Compound; Space group; Case; Method; Remark; Result; measured
Cd₃(AsO₄)(BO₃); Pna2₁; -; DD-r2SCANH with spin-orbit coupling; -; calculated band gap 4.77 eV; -
MgIrO₄; Cmmm; neutral point defect Va_O; r2SCAN; -; change of the net moment by a vacancy 2 μB; -
MoNi9Zn2; P4/mmm; -; r2SCAN; -; volume 11.2 Å³ per atom; -
Sr₈Ga₇; P2₁3; -; r2SCAN; -; volume 32.1 Å³ per atom; volume 32.43 Å³/atom (diffraction)
BaTi₂O₅; Pnma; -; HSE06; -; "calculated least direct gap 4.87 eV; density 4.71 g/cm³; energy above competing phases -14 meV/atom"; BaTi2O5 (monoclinic, C2): density 5.2 g/cm³ (single crystal)
Ca₂ZnF₆; P3̄1m; -; r2SCAN+rVV10; -; formation energy -3.59 eV per atom; -
Zn3In2Te6; C2; (20-1) surface; r2SCAN+rVV10; -; surface energy 0.43 J/m²; -
Ag₄CdGe₂S₇; Cc; (010)-oriented surface; r2SCAN+rVV10; perhaps lowered by a distortion; surface energy 0.56 J/m²; -
MgIrGe; Pnma; (001)-oriented surface; r2SCAN; -; surface energy 1.29 J/m²; -
SnGeO₃; R3̄; (0001)-oriented surface; the study of adsorption in HSE06 (starting from r2SCAN+rVV10's structures); -; adsorption energy of CO by HSE06 0.00 eV; -
Ti₂NbPd; P4/mmm; (110)-oriented surface; r2SCAN; -; work function 4.20 eV; -
Sr3Ga2O6; P21/c; -; HSE06; -; volume 17.2 Å³ per atom; -